- Cs₂TlAlCl₆ in No. 225, -0.75% biaxial strain in the (111) plane: r2SCAN harmonic mean of the directional hole effective masses 1.311 m_0, E_strain 0.370 meV/atom, direction-averaged in-plane stress σ_ip (positive for tension) -0.190 GPa
- TaNi₇ in No. 187: mBEEF D(E) averaged from about 0.2 eV below to about 0.2 eV above E_F 1.357 states/eV per atom
- NiCd₃ in No. 221: PET-OMat-S (machine-learned potential) formation energy per atom 0.07 eV per atom
- Pt5Ni2Ge4 in P3m1: MACE-MPA-0 (machine-learned potential) (remark: without LO-TO splitting) highest Γ-point phonon frequency 263 cm^-1
- ordered Si₀.₅Sn₀.₅ in No. 156: r2SCAN harmonic mean of the directional hole effective masses 0.128 m_0
- CaAs in No. 189, +1% uniaxial strain along [0001], other dimensions held: HSE06 computed E_g (direct) 1.510 eV
- TiVMo₂O₆ in No. 146: PET-OMat-S (machine-learned potential) (remark: doubtful: it relaxed to a cell whose proportions differ from the given one's by over 8%) volume 11.8 Å³/atom
- monoclinic WO₃ in No. 14, +1.5% biaxial strain in the (010) plane, other dimensions held: PBEsol (remark: doubtful) harmonic mean of the directional hole effective masses 1.637 m_0
- Ti₄VSn₃ in No. 139: PBEsol D(E) averaged from about 0.2 eV below to about 0.2 eV above E_F 0.782 states/eV per atom, spin polarization near E_F 2.92 %, G_H 40.71 GPa, E_VRH 109.7 GPa, elastic stiffness coefficient c11 146.4 GPa, elastic stiffness coefficient c12 128.1 GPa
- Ag₂PdO₂ in No. 71, +2% biaxial strain in the (010) plane: HSE06 computed energy band gap 1.10 eV
- YRu₂NiGa₄ in No. 166: PBEsol computed energy band gap 0.00 eV
- Ti₅Cu₄Al in No. 123: MACE-MPA-0 (machine-learned potential) lowest q = 0 optical phonon frequency ν_opt (minus sign if imaginary) 63.06 cm^-1
- B11 TiAu, +1.6% uniaxial strain along [001]: vdW-DF volume 17.9 Å³/atom [observed: unstrained TiAu (Pm-3m): volume = 17.23 Å³/atom (diffraction)]
- Sr₂RuPt₃Si₄ in No. 115: r²SCAN+rVV10 formation energy per atom -0.94 eV per atom
- CaMgCo₂Si₂ in No. 164, at 9 GPa: TPSS D(E) averaged from about 0.2 eV below to about 0.2 eV above E_F 0.492 states/eV per atom, spin polarization near E_F -4.41 %, largest local magnetic moment (spin contribution) 0.384 μB
- C6N4 in P21/c: r²SCAN+D3(BJ) volume 14.8 Å³/atom